First-principles data

Compound	Symmetry	lab value	Theory	Volume per atom [Å3/atom]
TiMo	Cmmm	-	r2SCAN+SOC	15.8
TaNbP2	Cm	-	GGA-PBEsol	15.5
Ba2SnTiO6	Amm2	-	SevenNet-0 (machine-learned potential)	14.2
BeGePAs	R3m	-	PET-OMat-S (machine-learned potential)	18.9
Ni8Mg3MnSn4	Pm-3m	-	SevenNet-0 (machine-learned potential)	14.4
2H-aluminium nitride	-	volume 10.43 Å³/atom (diffraction)	MACE-MPA-0+D3(BJ) (machine-learned potential)	10.4
hcp Ag	P63/mmc	volume 17.81 Å³/atom (diffraction)	GGA-PBEsol	16.7
SnSb2Se2Te2	R3m	-	rVV10	31.4
BaSr3	Fm-3m	-	GGA-PBEsol	52.9
alpha-quartz germanium oxide	P3221	volume 13.53 Å³/atom (diffraction)	GGA-PBEsol	13.6
Sc4Pd3PtSb4	P-43m	-	GGA-PBEsol	20.8
Sn2SiGe5	P3m1	-	GGA-PBE	26.4